First-principles data

Compound  Symmetry  System  Functional  Average volume per atom [Å³ per atom]  measured
MnFeCo₆  #123  -  SevenNet-0 (machine-learned potential)  10.9  -
TiSn₂S₆  #164  -  PBE+rVV10L  22.3  -
LiPd₄AuAl₂  #166  -  PBEsol  14.1  -
CrMn₂ScN  #123  -  PET-OMat-S (machine-learned potential)  11.8  -
W₂MoGe₃Si₃  #8  -  PBE  14.5  -
ordered Mg₀.₅Zn₀.₅O  #8  Cm-type order, 56% pairs of dissimilar atoms  MACE-MPA-0 (machine-learned potential)  12.3  -
gray antimony (Sb)  -  -1.2% isotropic strain within the (0001) plane  LDA  28.9  unstrained Sb (R-3m): volume = 30.21 Å³/atom (299 K, diffraction)
Hf2NbN3  Cmmm  -  PET-OMAD-S (machine-learned potential)  11.1  -